First-principles data

With LAK, we obtain for MoNb$_2$O$_6$ (space group No. 136) (remark: doubtful: it includes the strain energy of another functional's geometry) an E$_f$ of -2.62 eV per atom.
With DFT-r2SCAN, we obtain for C54-Si$_2$Ti (at 7.5 GPa) a distance from Ti to its farthest first-shell neighbor of 2.725 Å and a volumetric strain of -4.528 %.
With SevenNet-l3i5 (machine-learned potential), we obtain for CoF2 (space group P42/mnm) (on the lattice of MnF2) a bulk modulus B of 37 GPa. In the lab, unstrained CoF2 (P42/mnm) shows a bulk modulus of 108.7 GPa.
Calculations on Ge$_3$N$_8$Si$_3$ (space group No. 6) (+2.25% biaxial strain in the (001) plane, other dimensions held) with HSE06@PBE yield a calculated band gap E$_g$ of 4.25 eV.